{"compound": "orthorhombic Al₃Co₂Ir", "space_group": "Cmmm, orthorhombic", "method": "HSE06", "theoretical VBM–CBM gap [eV]": 0.00}
{"compound": "orthorhombic ordered ZnS₀.₄Se₀.₆", "space_group": "Imm2, orthorhombic", "method": "r2SCAN", "lattice constant a [Å]": 3.927, "b [Å]": 19.64, "unit-cell edge length c [Å]": 5.552, "theoretical density [g/cc]": 4.870, "mean NN distance [Å]": 2.371}
{"compound": "cubic CaZrF6", "space_group": "Fm-3m", "method": "DD-r2SCANH", "theoretical VBM–CBM gap [eV]": 13.70}
{"compound": "SbInF6", "space_group": "R-3", "method": "PBEsol", "lowest optical phonon frequency at Γ (imaginary shown as negative) [1/cm]": 65.72, "average high-frequency dielectric constant": 2.810, "zero-frequency electronic refractive index (directional average)": 1.676, "ne − no": 0.018}
{"compound": "hexagonal AsBeNa", "space_group": "P6₃/mmc, hexagonal", "method": "r2SCAN", "theoretical VBM–CBM gap [eV]": 1.67}
{"compound": "Y2ScPt6Pd3", "space_group": "C2/m", "system": "-1.5% biaxial strain in the (010) plane", "method": "r2SCAN", "maximum distance from Y to its first-shell neighbors [Å]": 2.895, "lattice strain Δd/d0 of the (010) planes [%]": 1.393}
{"compound": "triclinic Cl₂Se₂Ti", "space_group": "P1̄, triclinic", "system": "lattice parameters set to ZrSe₂Cl₂ values", "method": "PET-OMAD-S+D3(BJ) (machine-learned potential)", "remark": "without LO-TO splitting", "ω_max(Γ) [1/cm]": 337}
{"compound": "K2AgRhH6", "space_group": "P-3m1", "method": "PBEsol", "remark": "without LO-TO splitting", "ω_max(Γ) [1/cm]": 1829}
{"compound": "tetragonal Ag₂AlInPd₂Zr₂", "space_group": "P4̄m2, tetragonal", "method": "optB88-vdW", "remark": "doubtful: it includes the strain energy of another functional's geometry", "E_f [eV/atom]": -0.49}
{"compound": "rhombohedral AgAu₃Zn₄", "space_group": "R3̄m, rhombohedral", "system": "under 5 GPa", "method": "r2SCAN", "lattice constant a [Å]": 4.396, "unit-cell edge length c [Å]": 21.56, "theoretical density [g/cc]": 13.26, "mean NN distance [Å]": 2.668, "shortest Zn–X distance (X in the first shell) [Å]": 2.656, "maximum distance from Zn to its first-shell neighbors [Å]": 3.109}
{"compound": "tetragonal AgCd₂Y₃", "space_group": "P4/mmm, tetragonal", "method": "PET-MAD-S 1.6 (machine-learned potential)", "lowest optical phonon frequency at Γ (imaginary shown as negative) [1/cm]": 65.05}
{"compound": "orthorhombic CN₃Nb₂V₂", "space_group": "Pmm2, orthorhombic", "method": "PBEsol", "bulk elastic modulus [GPa]": 326}
{"compound": "Pb2SiO4", "space_group": "I4/mmm", "measured": "Pb2SiO4 (C2): volume 16.01 Å³/atom (diffraction)", "method": "MACE-MPA-0 (machine-learned potential)", "V/N [Å³/atom]": 13.5}
{"compound": "GdCuMnGe2", "space_group": "I-4m2", "system": "-3.6% biaxial strain in the (100) plane", "method": "HSE06", "theoretical VBM–CBM gap [eV]": 0.00}
{"compound": "trigonal Ag₂CsFrTe₂", "space_group": "P3̄m1, trigonal", "method": "PET-MAD-S 1.6 (machine-learned potential)", "V/N [Å³/atom]": 38.6}
{"compound": "AuLiCuPSe4", "space_group": "I-4", "system": "+1.5% uniaxial strain along [001], other dimensions held", "method": "r2SCAN", "remark": "without LO-TO splitting", "ω_max(Γ) [1/cm]": 379}